Calculated properties

Ni2PdSn (space group No. 225), lattice parameters set to Ni2CuSn values by PBEsol => DOS within ~0.2 eV of E_F 0.539 states/eV per atom, average v_F 6.133 10⁵ m/s, maximum spin magnetic moment on a single atom 0.000 Bohr magnetons
Y3Ir2Ga2Sb2 (space group C2/m), +0.5% uniaxial strain along [001] by SevenNet-0 (machine-learned potential) => atomic volume 21.5 A^3/atom
SnSi7C8 (space group No. 156), [11-20], [0001] shear strain component = +2.25% by LDA => CBM effective mass 0.40 m₀
anatase-type SnO2 (space group I41/amd) by PBEsol+D3 (remark: doubtful: it includes the strain energy of another functional's geometry) => ΔE relative to Fddd -530.7 meV atom⁻¹
In3GaO6 (space group No. 146), (10-10) plane strained biaxially by -0.8% by PBEsol (remark: doubtful) => hole conductivity effective mass (directional harmonic mean) 1.666 m₀
gamma-germanium nitride (space group No. 227) by MS2 (remark: doubtful: it includes the strain energy of another functional's geometry) => ΔE relative to P63/m 111.6 meV atom⁻¹
LuNaSSe (space group I41md), +0.5% uniaxial strain along [110] by PBE => computed E_g (direct) 1.973 eV
MnNi2Si (space group No. 225) by PBE => DOS within ~0.2 eV of E_F 0.684 states/eV per atom, average v_F 3.920 10⁵ m/s, spin polarisation of the electronic states near the Fermi level -30.65 %, maximum spin magnetic moment on a single atom 3.179 Bohr magnetons
manganese silicon nitride (MnSiN2) (space group No. 33), (001) biaxial strain, ε_∥ = +3.6%, ε_⊥ = 0 by r2SCAN => total magnetic moment per atom 0.00 μB/atom
NbCu (space group No. 194) by r2SCAN => average v_F 2.780 10⁵ m/s
germanium carbide (GeC) (space group No. 156), (0001) plane strained biaxially by -1.5% by r2SCAN => lowest zone-centre optic mode frequency (negative when imaginary) 59.23 cm-1, relative permittivity ε_r (electronic contribution, averaged over directions) 7.447, isotropically averaged refractive index n(λ → ∞) 2.729, birefringence Δn (n_e − n_o) 0.082
α-iron, +1.5% uniaxial deformation along [110] by LDA (remark: doubtful) => energy relative to the unstrained structure 2.003 meV atom⁻¹
Ta2WTiSi4 (space group No. 25) by r2SCAN => DOS within ~0.2 eV of E_F 0.400 states/eV per atom
vacancy-ordered double perovskite cesium zirconium iodide, (001) plane strained biaxially by -0.8% by PBEsol (remark: without LO-TO splitting) => ω_max(Γ) 182 cm-1
NiCuAl (space group No. 119) by EAM (force field) (remark: doubtful; without LO-TO splitting) => ω_max(Γ) 260 cm-1
HfSnSi2O8 (space group No. 119) by MACE-MPA-0 (machine-learned potential) (remark: without LO-TO splitting) => ω_max(Γ) 963 cm-1
WMo3STe7 (space group No. 6) by r2SCAN+D3(BJ) => DOS within ~0.4 eV of E_F 0.282 states/eV per atom
SnSi2Ge3 (space group No. 156), +1.6% uniaxial deformation along [1-100] by PBEsol => atomic volume 23.9 A^3/atom
anatase titanium dioxide, (001) plane strained biaxially by +1% by PBEsol => atomic volume 11.4 A^3/atom; vs measured: unstrained TiO2 (I41/amd): volume 11.35 Å³/atom (298 K, diffraction)
Ca2Cr2Rh3C4 (space group No. 69) by PBE => total magnetic moment per atom 0.00 μB/atom
CuPt-ordered In2PAs (space group No. 160) by GFN1-xTB (tight binding) (remark: without LO-TO splitting) => ω_max(Γ) 326 cm-1
GaAlAs2 (space group No. 156), external pressure of 1.5 GPa by PBE+D4 => computed E_g (direct) 0.867 eV
zinc (Zn) (space group No. 191) by PBE => DOS within ~0.2 eV of E_F 0.308 states/eV per atom, average v_F 12.59 10⁵ m/s
Cu3AgBr4 (space group No. 215) by PBEsol => hole conductivity effective mass (directional harmonic mean) 0.366 m₀, polycrystalline shear modulus in the Voigt-Reuss-Hill approximation 7.78 GPa, modulus of elasticity (Hill average) 22.17 GPa, c11 56.04 GPa, c12 45.98 GPa
Gd2YO2 (space group No. 139) by MACE-MPA-0 (machine-learned potential) => polycrystalline shear modulus in the Voigt-Reuss-Hill approximation 26.93 GPa, modulus of elasticity (Hill average) 70.29 GPa, c11 105.7 GPa, c12 41.83 GPa, c13 39.21 GPa, c33 90.17 GPa
WMoSe2Te2 (space group No. 156), -2.4% uniaxial deformation along [1-100] by PBE+D3(BJ) => atomic volume 21.6 A^3/atom
β-BiPd, (001) plane strained biaxially by +0.5% by PET-OMAD-S (machine-learned potential) => atomic volume 20.9 A^3/atom; vs measured: unstrained BiPd (Cmc21): volume 20.90 Å³/atom (diffraction)
Na3Cr6O13 (space group No. 12) by r2SCAN => total magnetic moment per atom 0.59 μB/atom
β-silicon carbide by PBE => atomic volume 10.5 A^3/atom; vs measured: volume 10.35 Å³/atom (diffraction)
2H-WSSe (space group P63mc) by HSE06 => computed bandgap energy 1.30 eV; vs measured: WSSe (P3m1): optical gap 1.84 eV (film, 1 layer, photoluminescence band centre)
molybdomenite (lead selenite), +1% uniaxial deformation along [100] by rev-vdW-DF2 => atomic volume 16.0 A^3/atom; vs measured: unstrained PbSeO3 (P21/m): volume 15.93 Å³/atom (diffraction)
Hf3Zr2N5 (space group R-3m), -0.5% biaxial strain in the (0001) plane by vdW-DF-C09 => DOS within ~0.2 eV of E_F 0.320 states/eV per atom, energy relative to the unstrained structure 0.819 meV atom⁻¹, average of the two in-plane principal stresses (tension taken as positive) -2.370 GPa